First-principles data

SevenNet-0 (machine-learned potential) predicts that TaTiNi₁₀ [C2/m] has a mean atomic volume of 11 A^3/atom.

LDA predicts that a neutral La self-interstitial (Laᵢ) in La₆IrO₁₂ [R3̄] (38-atom cell) has a total magnetic moment per cell of 3 μ_B and a maximum local spin moment of 0.947 μ_B.

SevenNet-l3i5 (machine-learned potential) predicts that a (100)-oriented ordered Cd₀.₂Hg₀.₈S₀.₂Se₀.₈ surface [Imm2] (8.6 Å film) has a γ_surf of 0.2 J m-2.

HSE06 predicts that substitutional In on the Zn site (In_Zn) (4-fold site) in Ba₂Au₄AgZn₃ [C222] (1 in 9) has a DOS within ~0.4 eV of EF of 0.375 states/eV per atom.

r2SCAN gives P substituting for O (site 1 of 6) in Zn2BiVO6 [P-1] (1 in 24) an energy of substitution of 5.9 eV.

DD-r²SCANH gives substitutional Sn on the In site (Sn_In) (site 2 of 3) in ordered In₀.₇₅Ga₀.₂₅Se [R3m] (1 in 12) a calculated energy of the lowest unoccupied state relative to the highest occupied state of 0.000 eV.

HSE06 predicts that P substituting for S in In5Te2Se2S [R3m] (1 in 4) has a DOS within ~0.4 eV of EF of 0.283 states/eV per atom.

r²SCAN+D4 predicts that a neutral Cu-site vacancy (V_Cu) (next to 10 Au and 2 Cu) in Au₅Cu₃ [Cmmm] (32-atom cell) has a DOS within ~0.4 eV of EF of 0.276 states/eV per atom.

r2SCAN predicts that a (100)-oriented SrMg₂PtGe surface [I4mm] (6.6 Å film) has a DOS within ~0.2 eV of EF of 0.529 states/eV per atom.

PBEsol gives stillwellite-type strontium borophosphate a mean atomic volume of 12 A^3/atom. Experiment gives it a volume of 11.54 Å³/atom (diffraction).

vdW-DF-cx predicts that La2RhAgBi4 [P-4m2] has a DOS within ~0.4 eV of EF of 0.648 states/eV per atom.

PBEsol predicts that substitutional Cd on the Ga site (Cd_Ga) (site 3 of 3) in Ga₃AlNAs₃ [Pmm2] (1 in 12) has a DOS within ~0.4 eV of EF of 0.138 states/eV per atom.